DFT results

rev-vdW-DF2 predicts that CsAuCl₃ (P2/m) has an atomic volume of 30.0 Å³ per atom. When CsAuCl3 (Fm-3m) is measured, the volume is 28.61 Å³/atom (diffraction).
r2SCAN meta-GGA predicts that Li₂AgIn (F-43m) has an atomic volume of 17.5 Å³ per atom. In the lab, it shows a volume of 17.74 Å³/atom (diffraction).
HSE06 hybrid DFT gives Ra₂CuScO₄ (P4/mmm) an atomic volume of 17.6 Å³ per atom.
r2SCAN meta-GGA predicts that AlGe₄Si₅ (I-4) (spin polarisation off) has an atomic volume of 21.7 Å³ per atom.